First-principles data

## CsMgRhCl₆ in #149
PBEsol results
V/N: 29.2 Å^3/atom

## Ba3PtAu2P3 in R32
SCAN+rVV10 results
V/N: 24.7 Å^3/atom

## TlCu₃S₂ in #12
r2SCAN+rVV10 results
V/N: 17.5 Å^3/atom

## Sc3ZnC in Pm-3m
MS0 results
V/N: 18.5 Å^3/atom

## high-temperature hexagonal BaAl₂O₄, -0.75% uniaxial strain along [1-100]
rigid-ion Morse (force field) results
V/N: 14.7 Å^3/atom
lab value: unstrained BaAl2O4 (P6322): volume = 14.88 Å³/atom (diffraction)

## Ta₂CB in #164
PBEsol results
V/N: 12.1 Å^3/atom

## Pd₃RuSi₈ in #221
HSE06 results
V/N: 15.4 Å^3/atom

## Na2ZrO3 in Cmmm
LDA results
V/N: 12.5 Å^3/atom

## In2Ga2AsP3 in C2
HSE06 results
V/N: 23.5 Å^3/atom

## TiPtCu₄ in #216
r2SCAN-L results
V/N: 12.9 Å^3/atom

## ordered Cs₀.₅Na₀.₅C in #59
rMS-RPBEl results
V/N: 25.7 Å^3/atom

## CuAl2-type Fe₂B, at 8 GPa
MACE-MPA-0 (machine-learned potential) results
V/N: 8.7 Å^3/atom
lab value: Fe2B (I4/mcm) at ambient pressure: volume = 9.24 Å³/atom (diffraction)

## Ag₈Al in #139
HISS results
V/N: 17.4 Å^3/atom

## FrCsAt₂ in #123, +1.6% biaxial strain in the (001) plane
r2SCAN results
V/N: 55.2 Å^3/atom

## In₂GeTe in #122, +1.6% biaxial strain in the (001) plane
PET-MAD-S 1.6 (machine-learned potential) results
V/N: 32.9 Å^3/atom

## Ba₄O₃ in #215
LDA results
V/N: 29.9 Å^3/atom

## KBiSe₂ in #160, at 3 GPa
optB88-vdW results
V/N: 29.3 Å^3/atom
lab value: KBiSe2 (R-3m) at ambient pressure: volume = 30.22 Å³/atom (298 K, diffraction)

## Sr2BeSb2 in Cmc21
PBEsol results
V/N: 30.7 Å^3/atom

## Ti₃Au₂NiInAl₂ in #38
r2SCAN results
V/N: 16.2 Å^3/atom

## Mg₂ZrO₄ in #12
MACE-MPA-0 (machine-learned potential) results
V/N: 13.5 Å^3/atom

## CaZnSi in #129
LDA results
V/N: 18.9 Å^3/atom

## PbSi₃ in #156
PET-MAD-S 1.6 (machine-learned potential) results
V/N: 24.8 Å^3/atom

## Zn2CdTeO6 in R3
r2SCAN+D4 results
V/N: 11.5 Å^3/atom

## Co2AgAl in Fmmm
r2SCAN results
V/N: 13.4 Å^3/atom